crystal	symmetry	system	functional	remark	volume [Å3/atom]	experiment
α-NaFeO2-type potassium bismuth sulfide	-	-	PBE	-	27.9	volume 27.18 Å³/atom (293 K, diffraction)
orthorhombic YScAlN₃	Imm2, orthorhombic	-	PBE	-	11.8	-
rhombohedral sodium niobate	R3m, rhombohedral	uniaxial [0001] strain of +1.6%	MACE-MPA-0+D3(BJ) (machine-learned potential)	-	12.9	unstrained NaNbO3 (Pbcm): volume 11.92 Å³/atom (diffraction)
orthorhombic Re₂PtGa	Pmmm, orthorhombic	-	PBEsol	-	14.6	-
rhombohedral AgInAsI	R3m, rhombohedral	-4.5% isotropic strain within the (112̄0) plane	LDA	-	28.4	-
trigonal YSc₂N₃	P3̄m1, trigonal	uniaxial [11̄00] strain of -1.6%	PET-OMAD-S+D3(BJ) (machine-learned potential)	-	11.8	-
NbMoN2	P-3m1	-1.5% uniaxial strain along [0001]	PBEsol	-	10.1	-
orthorhombic lithium manganese silicate	Fmm2, orthorhombic	+1% isotropic strain within the (100) plane	MACE-MPA-0 (machine-learned potential)	-	11.0	unstrained Li2MnSiO4 (Pmn21): volume 10.52 Å³/atom (295 K, diffraction)
monoclinic Sn₂CSiO₈	C2, monoclinic	-	MACE-MPA-0+D3(BJ) (machine-learned potential)	doubtful: it relaxed to a cell whose proportions differ from the given one's by over 8%	12.8	-
orthorhombic MnFe₂Ni₉	Cmmm, orthorhombic	at a pressure of 9 GPa	MEAM (force field)	-	10.8	-
orthorhombic SnSi₃O₈	Fmm2, orthorhombic	-	rigid-ion Morse (force field)	-	20.4	-
Al4C2Sn	R3m	-	PBE+D3(BJ)	-	15.2	-
tetragonal ScAlN₂	P4/mmm, tetragonal	+1.2% isotropic strain within the (100) plane	PBEsol	-	10.1	-
monoclinic Cd₂SnZnO₄	Pm, monoclinic	-1.2% isotropic strain within the (001) plane	PBE+D3(BJ)	-	15.0	-
tetragonal GST124	I4̄m2, tetragonal	-	rev-vdW-DF2	-	33.0	-
hexagonal Sr₃VRu₂O₉	P6₃/mmc, hexagonal	-	PBE+U	-	12.5	-